Computed values

SnAsTe₃ (space group R3m, rhombohedral); r2SCAN meta-GGA; bulk elastic modulus: 26 GPa
CaVSi₂O₆ (space group C2/c, monoclinic); HSE06 hybrid DFT (remark: without scattering by spins); HSE06 lattice thermal conductivity in the a direction at 300 K from the phonon BTE: 5.61 W/(m K); κ_lat along the b axis at 300 K from the phonon Boltzmann equation in HSE06: 5.63 W/(m K); c-axis lattice thermal conductivity at 300 K from the Boltzmann transport equation with HSE06: 9.93 W/(m K); isotropic average of κl at 300 K in the absence of isotopic disorder (HSE06 Boltzmann transport calculation): 7.11 W/(m K); κL along the highest-κL direction (BTE, HSE06, 300 K): 10.05 W/(m K)
Sc₄TaN₅ (space group Immm, orthorhombic), (1 0 5) surface plane; r2SCAN meta-GGA; workfunction: 2.33 eV
Fe2GeO5 (space group P-1); Boltzmann equation in r²SCAN+U (remark: without scattering by spins); κL,max/κL,min at 300 K from the r²SCAN+U phonon BTE: 1.38; lattice thermal conductivity along the least conductive direction at 300 K (BTE, r2SCAN+U): 7.20 W/(m K); average lattice thermal conductivity at 300 K (r2SCAN+U): 8.30 W/(m K)
PrNiZn₄ (space group P6̄m2, hexagonal); r2SCAN meta-GGA; bulk elastic modulus: 97 GPa
NiPdGe₂ (space group P2₁/m, monoclinic); r2SCAN meta-GGA; bulk elastic modulus: 144 GPa
rutile SnO2 (space group P42/mnm); HSE06 hybrid DFT; theoretical Eg^dir: 2.92 eV [expt.: band gap = 3.5 eV (n-type electrode)]
Cu2ZnSiTe4 (space group I-4); r2SCAN meta-GGA; optical dielectric constant calculated with r2SCAN: 11.01
PaZnGa (space group P6₃/mmc, hexagonal), (213̄0) surface plane; r2SCAN meta-GGA; workfunction: 3.99 eV
Bi4InTe7 (space group P-3m1); r²SCAN+rVV10; cell volume per atom: 34.1 Å³ per atom
Er2Si2O7 (space group C2/m); Slack's formula on r²SCAN's elastic constants; lattice thermal conductivity estimated with the Slack equation at 300 K: 6.6 W/(m K) [expt.: thermal conductivity = 4.6 W/(m K) (polycrystal, 295 K, steady-state thermoreflectance)]
Zr₂As₃Se (space group P4mm, tetragonal); DFT (PBEsol); E_f: -1.03 eV atom⁻¹
Ag₂HgSiTe₂Se₂ (space group C2, monoclinic), (0 0 1) surface plane; r2SCAN meta-GGA; specific surface energy: 0.24 J/m²
ZrSi₂O₆ (space group C2/c, monoclinic); r²SCANh; total magnetic moment per atom: 0.00 Bohr magnetons per atom
In₃AsP₂ (space group Imm2, orthorhombic); r²SCAN+rVV10; total magnetic moment per atom: 0.00 Bohr magnetons per atom
Hf2CoAs (space group P21/m); r2SCAN meta-GGA; total magnetic moment per atom: 0.00 Bohr magnetons per atom
kesterite Ag₂ZnSiS₄; HSE06 hybrid DFT; HSE06 Fermi surface complexity factor for electrons: 1; minimum eigenvalue of the electron effective mass tensor at the HSE06 level: 0.24 m_0; largest principal electron effective mass (HSE06): 0.25 m_0; min[E_CB2(k) − E_CB1(k)] for k near the CBM (HSE06): 0.79 eV; assured electron complexity factor (HSE06): 1; assured electron density-of-states effective mass (HSE06): 0.23 m_0
Mg2SnSiP4 (space group I-4); AMSET (on r²SCAN's bands); photodiode electron mobility μn: 177.1 cm2/V·s; photodiode hole mobility μh: 71.3 cm2/V·s
Ru₂GeP (space group P2₁/m, monoclinic), (1 0 1) surface plane; r2SCAN meta-GGA; workfunction: 5.01 eV
BeCdGe₂P₄ (space group I4̄, tetragonal); derived from AMSET without the carriers' screening of phonons (r²SCAN's bands fitted to HSE06's, with spin-orbit coupling), and from the phonons' Boltzmann equation (r²SCAN); peak p-type ZT at 600 K with the lattice thermal conductivity scaled from 300 K: 0.222
Hf3TiO8 (space group I-42m), (100) surface; r2SCAN meta-GGA; specific surface energy: 1.57 J/m²
ScB3O6 (space group Ibam); r2SCAN meta-GGA; total magnetic moment per atom: 0.00 Bohr magnetons per atom
Cd₂ZnTe₃ (space group Cc, monoclinic), (0 1 0) surface plane; r²SCAN+rVV10; specific surface energy: 0.39 J/m²
enargite-type copper(I) tetrathiophosphate; Boltzmann equation in r²SCAN; proportion of κL due to wave-like phonon tunnelling at 300 K (Boltzmann equation, r2SCAN): 3.44 %; anisotropy factor κ_lat(max)/κ_lat(min) at T = 300 K from the BTE with the r2SCAN meta-GGA: 1.38; minimum over directions of the r2SCAN lattice thermal conductivity (LTC) at 300 K: 4.14 W/(m K); mean ratio of phonon line width to phonon frequency at 300 K (DFT-BTE, r2SCAN): 3.09 %; average lattice thermal conductivity at 300 K from the Boltzmann transport equation with r2SCAN: 4.76 W/(m K)
SrCa₂(PO₄)₂ (space group R3̄m, rhombohedral); r2SCAN meta-GGA; cell volume per atom: 11.8 Å³ per atom
Sc3SnN2 (space group P63/mmc); DFT (PBEsol); ρ(300 K): 13.0 μΩ-cm
Rb2KAlF6 (space group Fm-3m); r2SCAN meta-GGA; CB to CB+1 separation ΔE at the CBM k-point: 2.20 eV; closest approach in energy of the top valence band to the next lower band around the VBM: 0.00 eV; effective hole mass mh* along the direction of smallest mass: 11.09 m_0; maximum eigenvalue of the hole effective-mass tensor: 11.09 m_0; magnitude of the exchange splitting of the valence band edge: 0.00 eV; energy separation to the next band at the valence band maximum: 0.00 eV
Y2HgO4 (space group C2/m); r2SCAN meta-GGA; total magnetic moment per atom: 0.00 Bohr magnetons per atom
CsTbTe₄ (space group P4/nbm, tetragonal), (1 1 0) surface plane; r2SCAN meta-GGA; specific surface energy: 0.32 J/m²
ZnAl₁₀O₁₆ (space group R3m, rhombohedral); Boltzmann equation in r²SCAN; proportion of κL due to wave-like phonon tunnelling at 300 K (Boltzmann equation, r2SCAN): 6.38 %; anisotropy factor κ_lat(max)/κ_lat(min) at T = 300 K from the BTE with the r2SCAN meta-GGA: 1.01; lowest directional κL at 300 K (r2SCAN, phonon BTE): 21.96 W/(m K); mean ratio of phonon line width to phonon frequency at 300 K (DFT-BTE, r2SCAN): 0.78 %; average lattice thermal conductivity at 300 K from the Boltzmann transport equation with r2SCAN: 22.01 W/(m K); direction-averaged κL (r2SCAN, 300 K, 20 nm grains): 5.37 W/(m K)
Y₃Ge₂ (space group P4/mbm, tetragonal); r²SCAN+rVV10; E_f: -0.91 eV atom⁻¹
K₃NdSb₂O₆ (space group P3̄, trigonal); r2SCAN meta-GGA; mass per unit volume: 4.25 g/cm³; energy above the lowest-energy combination of other phases: -45 meV per atom